DFT results

compound; space group; system; functional; remark; result; lab value
LiLuRhSb; F-43m; on the lattice of LiScRhSb; HSE06 hybrid DFT; -; m_e* 0.33 m_0; -
Pd3NiSn2Sb6; R-3; +1.5% biaxial strain in the (10-10) plane; PET-MAD-S 1.6 (machine-learned potential); -; mean atomic volume 22.9 A^3/atom; -
Sn6CuPd; No. 148; -; optPBE-vdW; -; N(E) within ~0.2 eV of E_F 0.431 states/eV per atom; -
Bi3Ba2Na8Sb; No. 6; -; DFT (PBEsol); -; calculated energy band gap 0.27 eV; -
ordered Ge0.5Si0.5O2; No. 1; -; AM05; doubtful: it includes the strain energy of another functional's geometry; relative energy vs. the Cm ordering with 75% heteroatomic pairs 2.077 meV atom⁻¹; -
CuIr5; No. 123; -; DFT (PBEsol); -; "c33 442.7 GPa; c44 209.3 GPa; Poisson's ratio (Voigt–Reuss–Hill average) 0.263; polycrystalline longitudinal elastic wave velocity v_l 5.286 km/s; polycrystalline shear wave velocity 2.999 km/s; Debye temperature (elastic) 414.9 K"; -
Au3V; No. 221; ↑↑↓↓; DFT (PBEsol); -; average distance from each atom to its closest neighbor 2.863 angstrom; -
PdPtNi2Si4; P1; P1 order with 33% unlike pairs; r2SCAN meta-GGA; -; "ρ 8.198 g/cc; average distance from each atom to its closest neighbor 2.326 angstrom; unit-cell edge length a 6.347 angstrom; lattice parameter b 6.799 angstrom; unit-cell parameter c 8.663 angstrom"; -
cubic BaSi2; -; -; DFT-LDA; -; mean atomic volume 24.3 A^3/atom; BaSi2 (P-3m1): volume = 25.20 Å³/atom (diffraction)
ordered GaP0.5As0.5; No. 164; -; DFT (PBEsol); -; calculated energy band gap 0.00 eV; GaP0.5As0.5 (alloy, F-43m): band gap = 2.0 eV (300 K)
N-Nb2O5; -; (001) in-plane biaxial strain of -1%; r2SCAN meta-GGA; -; mean atomic volume 13.9 A^3/atom; unstrained Nb2O5 (C2/c): volume = 11.91 Å³/atom (diffraction)
Pb3Ge5Se2Te6; No. 8; -; PET-OMat-S (machine-learned potential); -; K_0 28 GPa; -
In2Zr6N; No. 123; -; r2SCAN meta-GGA; -; "unit-cell edge length a 4.492 angstrom; unit-cell parameter c 8.991 angstrom; ρ 7.239 g/cc; average distance from each atom to its closest neighbor 2.663 angstrom; minimum first-shell distance around Zr 2.246 angstrom; d_max from Zr to its first coordination shell 3.177 angstrom"; -
SbB4N5; No. 82; -; GFN1-xTB (tight binding); -; lowest ω_opt(Γ) (< 0 if imaginary) 212.7 1/cm; -
ordered AlP0.2As0.8; No. 166; uniaxial strain ∥ [0001]: +1.2%; PET-MAD-S 1.6 (machine-learned potential); -; mean atomic volume 18.0 A^3/atom; -
NbTaY2O8; No. 3; -; r2SCAN meta-GGA; doubtful; m_e* 3.80 m_0; -